Computed values

magnesium zinc oxide (MgZn2O3) (P-3m1, No. 164), +1.6% biaxial strain in (0001), no Poisson relaxation by DD-r2SCANH -> calculated band gap Eg 4.01 eV; vs experimental value: MgZn2O3 (alloy, P63mc): band gap 3.99 eV (film, optical transmission)
zirconium titanium oxide (ZrTiO4) (Pmmm, No. 47), uniaxial [010] strain of +2.4% by r²SCAN -> calculated band gap Eg 2.27 eV; vs experimental value: unstrained ZrTiO4 (alloy, Pbcn): band gap 3.65 eV (diffuse reflectance at room temperature)
wurtzite CdTe by SCAN+rVV10 -> calculated band gap Eg 0.99 eV; vs experimental value: CdTe (wurtzite, P63mc): band gap 1.53 eV (nanostructure, micro-photoluminescence)
uranium tungsten nitride (UWN4) (P4/mmm, No. 123), under biaxial strain of +0.5% in the (001) plane by HSE06 -> calculated band gap Eg 0.00 eV
As2S3 (P-1, No. 2), +2% biaxial strain in (001), no Poisson relaxation by HSE06+D3 -> calculated band gap Eg 2.84 eV; vs experimental value: unstrained As2S3 (monoclinic alpha (orpiment), P21/c): band gap 2.7 eV (optical absorption)
MgGaB4 (P6/mmm) by HSE06 -> calculated band gap Eg 0.00 eV
tantalum niobium arsenide (TaNbAs2) (Imm2, No. 44), under biaxial strain of -2.4% in the (001) plane by r²SCAN -> calculated band gap Eg 0.00 eV
hafnium zirconium selenide (Hf5ZrSe8) (P1, No. 1) by HSE06 -> calculated band gap Eg 0.00 eV
Zr2AuAg3K4S8 (C2, No. 5) by PBEsol -> calculated band gap Eg 1.56 eV
infinite-layer CuSrO2 (P4/mmm, No. 123), uniaxial [001] strain of -1.5% by r²SCAN -> calculated band gap Eg 0.00 eV; vs experimental value: unstrained CuSrO2 (phase not stated): optical gap 1.8 eV (charge-transfer gap)
intermetallic Ag3Cu3Sn2 (R3m, No. 160), at 1.5 GPa by LDA -> calculated band gap Eg 0.00 eV
PbH3Cl (Cmc21), at 1 GPa by rev-vdW-DF2 -> calculated band gap Eg 3.10 eV
KC2N2I (C2/m, No. 12), uniaxial [010] strain of +2% by GLLB-SC -> calculated band gap Eg 7.04 eV
intermetallic Pd5Zn (C2/m, No. 12) by HSE06 -> calculated band gap Eg 0.00 eV
lithium radium rhenium oxide (LiRa2ReO6) (Fm-3m, No. 225) by HSE06 -> calculated band gap Eg 3.22 eV
intermetallic BaIr2Ga5 (Immm, No. 71), [001], [100] shear strain component = +1.5% by vdW-DF-C09 -> calculated band gap Eg 0.00 eV